Calculated properties

r2SCAN predicts that HfTi<sub>2</sub>RuO<sub>8</sub> (space group Pm) has a maximum site-projected spin moment of 1.105 μB.
When Mn3Sn (P63/mmc) is measured, the ordered moment is 3 μB (for Mn, by neutron diffraction). PBE predicts that Mn3Sn (space group P63/mmc) has a maximum site-projected spin moment of 1.665 μB.
PBEsol gives BaFe2P2I2 (space group Immm) (-0.5% uniaxial strain along [100]) a maximum site-projected spin moment of 1.207 μB, a strain energy of 0.100 meV per atom and a tension-positive uniaxial stress of -0.299 GPa.
When unstrained Li2MgMn3O8 (cation-ordered cubic spinel, P4332) is measured, the ordered moment is 3 μB (powder, for Mn, 1.8 K, SQUID magnetisation isotherm up to 7 T). r2SCAN gives Li2MgMn3O8 (space group R-3m) (+2.4% uniaxial strain along [0001]) a maximum site-projected spin moment of 2.867 μB.
PBE predicts that ordered NaMnP<sub>0.5</sub>As<sub>0.5</sub> (space group P4mm) has a maximum site-projected spin moment of 3.379 μB.
LAK predicts that Sr2RuSnO6 (strontium ruthenium tin oxide) (space group #87) has a maximum site-projected spin moment of 1.503 μB.
LAK predicts that Mn2SSe (space group P-6m2) (+2% uniaxial strain along [1-100], other dimensions held) has a maximum site-projected spin moment of 4.173 μB.
PBE+U gives BaCr<sub>2</sub>Fe<sub>2</sub>O<sub>7</sub> (space group R32) a maximum site-projected spin moment of 4.140 μB.
PBE predicts that Y<sub>6</sub>V<sub>4</sub>Rh<sub>13</sub> (space group Im-3m) has a maximum site-projected spin moment of 0.900 μB.
HSE06 gives vanadium monotelluride (space group Cmcm) a maximum site-projected spin moment of 2.385 μB.
HSE06 gives KCrAs2O7 (space group C2) a maximum site-projected spin moment of 2.868 μB.
PBE gives W6Ni16Si7 (space group Fm-3m) a maximum site-projected spin moment of 0.000 μB.